{"compound": "HfPdFeGa", "space_group": "I-4m2", "method": "PBEsol", "length of lattice vector a [angstrom]": 4.351, "unit cell dimension c [angstrom]": 6.215, "ρ [g/cc]": 11.59, "mean NN distance [angstrom]": 2.673, "shortest Ga nearest-neighbour distance [angstrom]": 2.673, "longest center-to-vertex distance in the Ga coordination polyhedron [angstrom]": 2.673}
{"compound": "Fe3Pt4Cu", "space_group": "P4/mmm", "method": "PBEsol", "length of lattice vector a [angstrom]": 2.701, "unit cell dimension c [angstrom]": 14.65, "ρ [g/cc]": 15.71, "mean NN distance [angstrom]": 2.638}
{"compound": "NbAg₃", "space_group": "No. 129", "system": "-0.5% uniaxial strain parallel to [001]", "method": "r²SCAN", "length of lattice vector a [angstrom]": 2.833, "unit cell dimension c [angstrom]": 17.32, "ρ [g/cc]": 9.948, "mean NN distance [angstrom]": 2.833, "shortest Nb nearest-neighbour distance [angstrom]": 2.833, "longest center-to-vertex distance in the Nb coordination polyhedron [angstrom]": 3.025}
{"compound": "D0a MoNi₃", "system": "ε_biax = +0.8% in the (001) plane", "method": "r²SCAN", "length of lattice vector a [angstrom]": 4.232, "unit-cell edge length b [angstrom]": 5.017, "unit cell dimension c [angstrom]": 4.390, "ρ [g/cc]": 9.693, "mean NN distance [angstrom]": 2.497, "shortest Mo nearest-neighbour distance [angstrom]": 2.509, "observed": "MoNi3 (Pmmn): a = 4.228, b = 5.064, c = 4.448 Å (diffraction, on the paper's own axes)"}
{"compound": "C13H10N4Te5", "space_group": "C2", "method": "HSE06+D3", "length of lattice vector a [angstrom]": 19.43, "unit-cell edge length b [angstrom]": 6.759, "unit cell dimension c [angstrom]": 7.943, "ρ [g/cc]": 2.931, "mean NN distance [angstrom]": 1.294, "lattice parameter β (conventional cell) [°]": 110.9}
{"compound": "Pt₃S₃TeSe₂", "space_group": "No. 8", "system": "ε_biax = -1.6% in the (001) plane", "method": "PBEsol", "length of lattice vector a [angstrom]": 11.69, "unit-cell edge length b [angstrom]": 3.643, "unit cell dimension c [angstrom]": 8.332, "ρ [g/cc]": 9.107, "mean NN distance [angstrom]": 2.435, "shortest S nearest-neighbour distance [angstrom]": 2.358}
{"compound": "C₂₀H₁₄N₂S₆", "space_group": "No. 14", "system": "at p = 3 GPa", "method": "r²SCAN+D3(BJ)", "length of lattice vector a [angstrom]": 11.75, "unit-cell edge length b [angstrom]": 4.339, "unit cell dimension c [angstrom]": 17.37, "ρ [g/cc]": 1.854, "mean NN distance [angstrom]": 1.235, "shortest H nearest-neighbour distance [angstrom]": 1.079, "observed": "C20H14N2S6 (P21/c): a = 11.984, b = 4.793, c = 18.29 Å (single crystal, 271 K, single-crystal X-ray diffraction, on the paper's own axes)"}
{"compound": "Pt₅Zn₃", "space_group": "No. 65", "system": "+1% uniaxial strain parallel to [001]", "method": "r²SCAN", "length of lattice vector a [angstrom]": 7.356, "unit-cell edge length b [angstrom]": 7.917, "unit cell dimension c [angstrom]": 4.012, "ρ [g/cc]": 16.65, "mean NN distance [angstrom]": 2.667, "shortest Pt nearest-neighbour distance [angstrom]": 2.609}
{"compound": "NbMoCN", "space_group": "P3m1", "method": "r²SCAN", "length of lattice vector a [angstrom]": 2.947, "unit cell dimension c [angstrom]": 11.46, "ρ [g/cc]": 8.284, "mean NN distance [angstrom]": 2.197}
{"compound": "Zn₃Hg₅Se₄Te₄", "space_group": "No. 8", "method": "r²SCAN", "length of lattice vector a [angstrom]": 15.19, "unit-cell edge length b [angstrom]": 8.707, "unit cell dimension c [angstrom]": 7.212, "ρ [g/cc]": 7.051, "mean NN distance [angstrom]": 2.589, "lattice parameter β (conventional cell) [°]": 90.14}
{"compound": "In6S7", "space_group": "P21/m", "method": "r²SCAN", "length of lattice vector a [angstrom]": 9.168, "unit-cell edge length b [angstrom]": 3.909, "unit cell dimension c [angstrom]": 17.38, "ρ [g/cc]": 4.979, "mean NN distance [angstrom]": 2.606, "lattice parameter β (conventional cell) [°]": 102.0, "observed": "a = 9.09, b = 3.887 Å (crystal structure determination, on the paper's own axes)"}
{"compound": "BaPdAgBiSb", "space_group": "Pma2", "system": "at 6 GPa", "method": "r²SCAN", "length of lattice vector a [angstrom]": 6.705, "unit-cell edge length b [angstrom]": 10.98, "unit cell dimension c [angstrom]": 6.722, "ρ [g/cc]": 9.159, "mean NN distance [angstrom]": 2.859, "shortest Pd nearest-neighbour distance [angstrom]": 2.594}
{"compound": "SrW₂O₆", "space_group": "No. 12", "method": "r²SCAN", "length of lattice vector a [angstrom]": 5.100, "unit-cell edge length b [angstrom]": 8.844, "unit cell dimension c [angstrom]": 5.649, "ρ [g/cc]": 7.205, "mean NN distance [angstrom]": 1.976, "lattice parameter β (conventional cell) [°]": 94.27}
{"compound": "NiCu₆Al", "space_group": "No. 123", "method": "r²SCAN", "length of lattice vector a [angstrom]": 3.600, "unit cell dimension c [angstrom]": 7.142, "ρ [g/cc]": 8.379, "mean NN distance [angstrom]": 2.516}
{"compound": "CdMnSe₂", "space_group": "No. 8", "method": "r²SCAN", "length of lattice vector a [angstrom]": 7.324, "unit-cell edge length b [angstrom]": 4.260, "unit cell dimension c [angstrom]": 7.343, "ρ [g/cc]": 5.000, "mean NN distance [angstrom]": 2.566, "lattice parameter β (conventional cell) [°]": 109.4}
{"compound": "V₃CrC₄", "space_group": "No. 123", "method": "r²SCAN", "length of lattice vector a [angstrom]": 2.915, "unit cell dimension c [angstrom]": 8.241, "ρ [g/cc]": 5.997, "mean NN distance [angstrom]": 2.046}